Simulation summary

r²SCAN+rVV10 predicts that rhombohedral B₂Se₃ in R-3c, no. 167 has a density of 4.037 g/cm³, a mean distance to the nearest neighbour of 1.958 Å, a lattice constant a of 5.814 Å, a lattice constant c of 21.80 Å and a mean distance from the Se site to its 2 nearest neighbours of 1.958 Å. PBEsol gives orthorhombic Tl₂Ga₂SeTe₃ in Cmcm, no. 63 a density of 7.350 g/cm³, a mean distance to the nearest neighbour of 2.750 Å, a lattice constant a of 11.56 Å, a lattice constant b of 11.82 Å and a lattice constant c of 6.681 Å. PBE gives Hg2ZnSSe2 in Cm a density of 6.748 g/cm³, a mean distance to the nearest neighbour of 2.486 Å, a lattice constant a of 14.02 Å, a lattice constant b of 4.228 Å, a lattice constant c of 6.029 Å and a β of the conventional cell of 115.3 °. PBEsol predicts that ScGaN2 in P3m1 has a density of 4.633 g/cm³, a mean distance to the nearest neighbour of 1.984 Å, a lattice constant a of 3.359 Å, a lattice constant c of 5.235 Å and a mean distance from the Ga site to its 4 nearest neighbours of 1.996 Å. r2SCAN gives monoclinic ZrSi₇C₈ in Pm, no. 6 a density of 3.607 g/cm³, a mean distance to the nearest neighbour of 1.897 Å, a lattice constant a of 5.433 Å, a lattice constant b of 3.133 Å, a lattice constant c of 10.38 Å and a β of the conventional cell of 90.07 °. PBEsol predicts that orthorhombic Zn₂SnSe₂Te in Imm2, no. 44 has a density of 6.650 g/cm³, a mean distance to the nearest neighbour of 2.731 Å, a lattice constant a of 3.977 Å, a lattice constant b of 5.646 Å, a lattice constant c of 11.90 Å and a mean distance from the Zn site to its 6 nearest neighbours of 2.778 Å. PBE gives trigonal W₂NbCN₂ in P3m1, no. 156 a density of 13.00 g/cm³, a mean distance to the nearest neighbour of 2.189 Å, a lattice constant a of 2.926 Å, a lattice constant c of 8.621 Å and a mean distance from the W site to its 6 nearest neighbours of 2.191 Å. PBE predicts that In4PN3 in P-43m has a density of 6.007 g/cm³, a mean distance to the nearest neighbour of 2.262 Å, a lattice constant a of 5.279 Å and a mean distance from the N site to its 4 nearest neighbours of 2.234 Å. rev-vdW-DF2 gives hexagonal Ga₂BiCl in P-6m2, no. 187 a density of 5.430 g/cm³, a mean distance to the nearest neighbour of 2.658 Å, a lattice constant a of 3.716 Å, a lattice constant c of 19.63 Å and a mean distance from the Cl site to its 3 nearest neighbours of 2.675 Å. PBE predicts that In2O3 in Fdd2 has a density of 7.213 g/cm³, a lattice constant b of 15.14 Å and a lattice constant c of 3.219 Å. Experimentally, In2O3 (phase not stated) has a density of 7.179 g/cm³ (cubic). PBEsol predicts that trigonal Cd₂Pb₂S₃Se in P3m1, no. 156 has a density of 5.704 g/cm³, a mean distance to the nearest neighbour of 2.647 Å, a lattice constant a of 4.198 Å, a lattice constant c of 15.54 Å and a mean distance from the Pb site to its 4 nearest neighbours of 2.868 Å. PBE predicts that ZrC in P63/mmc has a density of 6.207 g/cm³, a mean distance to the nearest neighbour of 2.403 Å, a lattice constant a of 3.303 Å, a lattice constant c of 5.845 Å and a mean distance from the Zr site to its 6 nearest neighbours of 2.403 Å. As measured, ZrC (Fm-3m) has a density of 6.7 g/cm³ (theoretical density). PBE gives cubic Ba₂TiSnO₆ in Fm-3m, no. 225 ((110)-plane biaxial strain: +1.5%) a density of 6.343 g/cm³, a mean distance to the nearest neighbour of 2.192 Å, a shortest distance from Ti to its first shell of neighbours of 2.001 Å, a longest distance from Ti to its first shell of neighbours of 2.028 Å and a strain normal to the (110) plane of -0.886 %. PBEsol predicts that hexagonal CoGe in P6₃/mmc, no. 194 has a density of 8.230 g/cm³, a mean distance to the nearest neighbour of 2.375 Å, a lattice constant a of 3.484 Å, a lattice constant c of 5.051 Å and a shortest distance from Co to another atom of 2.375 Å. As measured, CoGe (Ni3Sn4 type, C2/m) has a density of 8.24 g/cm³ (pycnometric). r2SCAN gives half-Heusler LuPtBi in F-43m a density of 13.21 g/cm³, a mean distance to the nearest neighbour of 2.870 Å, a lattice constant a of 6.628 Å and a mean distance from the Pt site to its 8 nearest neighbours of 2.870 Å. Measurements on it find a = 6.58 Å (half-Heusler (MgAgAs type), single crystal, X-ray diffraction). PBE predicts that cubic CoPtAl₂ in Fm-3m, no. 225 has a density of 9.591 g/cm³, a mean distance to the nearest neighbour of 2.587 Å, a lattice constant a of 5.975 Å and a mean distance from the Pt site to its 8 nearest neighbours of 2.587 Å.